r2SCAN predicts that Fe2OsAl (space group P4/nmm) has a volume per atom of 12.7 A^3/atom.
vdW-DF3-opt2 gives BiSb2Te4 (space group R-3m) a volume per atom of 32.7 A^3/atom.
r2SCAN+U predicts that CoRh3O6 (space group R3m) has a ρ of 7.01 g/cm^3, an energy above the convex hull of competing phases of 16 meV per atom and a density of states at the Fermi level of 0.15 per eV per atom.
r2SCAN gives TmScCr4Si4 (space group P4/mmm) a shear modulus of 65 GPa and a modulus of elasticity of 161 GPa.
r2SCAN gives a (100) slab of MgB13H11 (space group C2/m) a specific surface energy of 0.23 J/m2.
r2SCAN gives Zn2SiO4 (space group Imma) an E_f of -2.20 eV per atom. In experiments on Zn2SiO4 (R-3), the formation enthalpy is -1643 kJ/mol (298 K, Kubaschewski's thermochemical tables).
r2SCAN predicts that BaGa5Si3 (space group Pbcm) has a ρ of 4.93 g/cm^3, an energy above the convex hull of competing phases of 78 meV per atom, a cohesive energy of the solid of 3.56 eV per atom and a density of states at the Fermi level of 0.19 per eV per atom.
r2SCAN+U+rVV10 predicts that BiMnF6 (space group P21/m) has a theoretical bandgap of 1.30 eV.